Computed values

Crystal & Symmetry & Case & Method & Remark & Theoretical energy band gap [eV] & experiment \\
\hline
Ni$_{2}$Zn$_{2}$Ge & - & film with its surfaces parallel to the (10-10) planes, ~14 Å thick, indexed on the ordered crystal's axes & DFT (PBEsol) & - & 0.0 & - \\
orthorhombic CdHg$_{2}$SSe$_{2}$(1 0 0) surface & Cmc2$_{1}$ & film thickness 6.4 Å & HISS & - & 2.6 & - \\
tetragonal LuCu$_{2}$Si$_{2}$(1 0 0) surface & I4/mmm & film thickness 5.8 Å & r²SCAN+SOC & - & 0.0 & bulk LuCu2Si2 (I4/mmm): band gap 0 eV (a metal, no gap) \\
ordered Hf$_{0.8}$Ti$_{0.2}$C & - & film with its surfaces parallel to the (100) planes, parent-cubic {310} orientation, thickness of about 7 Å, with replacement of the outermost carbon by germanium & HSE06 hybrid DFT & - & 0.0 & - \\
orthorhombic ScCuSnSe$_{2}$Te & Cmcm & - & HSE06 hybrid DFT & - & 0.4 & - \\
Ti4AlSiC2 & P-6m2 & (11-20) surface, 7.6 Å film & HSE12 & - & 0.0 & - \\
SnGe3 & Cmcm & (001) surface, 6.3 Å film, hydrogen-capped & HISS & - & 2.0 & - \\
orthorhombic CoNiSi & Pnma & - & HSE06 hybrid DFT & - & 0.0 & - \\
Ir4Rh4Ni & I4/mmm & (100) surface, 8.0 Å film & DFT (PBEsol) & - & 0.0 & - \\
monoclinic ZrTeS$_{4}$ & P2/m & free-standing 2D crystal, 3-layer slab & DFT-LDA & - & 1.0 & - \\
Nb5Mo4 & P-3m1 & - & HSE12 & - & 0.0 & - \\
Ti2Co & I4/mcm & (100) surface, 11.6 Å film & SCAN+rVV10 & - & 0.0 & bulk Ti2Co (Fd-3m): band gap 0 eV (a metal, no gap) \\
trigonal HgZnSeTe(11-20) surface & P3m1 & film thickness 8.6 Å & HSE06 hybrid DFT & - & 1.8 & - \\
tetragonal Fe$_{4}$Zn$_{3}$(1 0 1) surface & I4/mmm & film thickness 8.6 Å & HSE06 hybrid DFT & - & 0.0 & - \\
tetragonal Hf$_{5}$CuZn$_{4}$ & P4/mmm & - & HSE06 hybrid DFT & - & 0.0 & - \\
Sr$_{2}$ScSbO$_{6}$ & - & film with its surfaces parallel to the (010) planes, ~11 Å thick, outermost O replaced by S & DFT (PBEsol) & - & 1.1 & - \\
tetragonal Hf$_{4}$NbN$_{4}$(0 0 1) surface & I4/m & film thickness 4.5 Å & HSE06 hybrid DFT & - & 0.0 & - \\
triclinic InGaB$_{2}$As$_{2}$P$_{2}$ & P1 & - & HSE06 hybrid DFT & - & 0.8 & - \\
orthorhombic ordered InP$_{0.2}$As$_{0.8}$ & Imm2 & - & GW (G₀W₀@r²SCAN) & - & 0.5 & - \\
trigonal Cs$_{2}$KI$_{3}$(10-10) surface & P-3m1 & film thickness 13.6 Å & rVV10 & - & 2.7 & - \\
orthorhombic CoPS(1 1 0) surface & Pmn2$_{1}$ & film thickness 13.3 Å & HSE06 hybrid DFT & - & 0.9 & bulk CoPS (pyrite-type derivative, tetragonal): band gap 0.4 eV (298 K) \\
monoclinic Li$_{2}$CaBr$_{4}$ & C2/m & - & HSE06 hybrid DFT & - & 5.9 & - \\
monoclinic Ag$_{2}$In$_{2}$SSe$_{3}$ & C2 & - & DFT-LDA & - & 0.0 & - \\
orthorhombic HfNbN$_{2}$(1 0 0) surface & Pbcm & film thickness 12.2 Å & r2SCAN meta-GGA & - & 0.0 & - \\
tetragonal Cu$_{2}$ZnI$_{4}$(1 0 1) surface & I-42m & film thickness 21.3 Å & HSE06 hybrid DFT & - & 3.2 & Cu2ZnI4 (I-42m): band gap 3.1 eV (film, optical absorption) \\
monoclinic Si$_{2}$PN & P2/m & - & r²SCAN0 & - & 1.6 & - \\
Au6Ag5Sn & C2/m & (010) surface, 13.1 Å film & HSE12s & - & 0.0 & - \\
monoclinic PtSn$_{2}$(0 1 0) surface & P2$_{1}$/c & film thickness 6.6 Å & DFT (PBEsol) & - & 0.0 & - \\
monoclinic Ca$_{2}$ZnNSb & P2$_{1}$/m & - & r²SCANh & - & 1.0 & - \\
monoclinic Zr$_{3}$Cu$_{4}$Al$_{2}$(1 0 0) surface & C2/m & film thickness 8.7 Å & DFT (PBEsol) & - & 0.0 & - \\
rhombohedral YAgSSe(0001) surface & R-3m & film thickness 10.9 Å & HISS & - & 2.9 & - \\
monoclinic Fe$_{5}$Ni(0 1 0) surface & C2/m & film thickness 10.9 Å & HSE06 hybrid DFT & not the ground state & 0.0 & - \\